Computed values

At the rev-vdW-DF2 level, SnSi2CGe2 [P3m1] (at 8 GPa) shows a change in volume of -9.765 %.
At the r2SCAN level, zinc-blende CdSe [F-43m] (+3% uniaxial strain along [001]) shows a volume of 28.9 Å³ per atom. In the lab, unstrained CdSe (P63mc) shows a volume of 28.05 Å³/atom (diffraction).
At the HSE06@PBE level, HfZr3O8 [P-4m2] (-1.6% uniaxial strain along [001]) shows a calculated band gap of 6.02 eV.
According to EAM (force field), TiW [Pm-3m] (+1% biaxial strain in the (001) plane) has a volume of 16.7 Å³ per atom.
According to r2SCAN, Sc2BiAlO6 [R3] has a shear modulus (Hill average) of 70.18 GPa, a Young's modulus (Hill average) of 185.6 GPa, an elastic constant C11 of 302.2 GPa, an elastic constant C12 of 149.8 GPa and an elastic constant C13 of 118.5 GPa.
According to vdW-DF-cx, WMoS4 [P-3m1] has a calculated band gap of 0.84 eV. Experimentally, WMoS4 (alloy, P63/mmc) has a band gap of 1.4 eV (photoluminescence at ambient conditions).
At the PBE level, K5NBr2 [P4/mmm] shows a volume of 34.7 Å³ per atom.
At the PBEsol level, Ni8GeSi3 [Imm2] shows a longest distance from Ni to its first shell of neighbours of 2.620 Å.